Q: What does GW (G₀W₀@PBE) give for silver selenide (space group Pn$\bar{3}$m)?
A: The calculated band-gap energy is 2.69 eV.
In the lab, Ag2Se (P212121) shows a band gap of 0.2 eV (polycrystal).

Q: What does HSE06@PBE give for monoclinic ordered In₀.₅Ga₀.₂₅Al₀.₂₅N (space group Cm, No. 8)?
A: The calculated band-gap energy is 1.72 eV.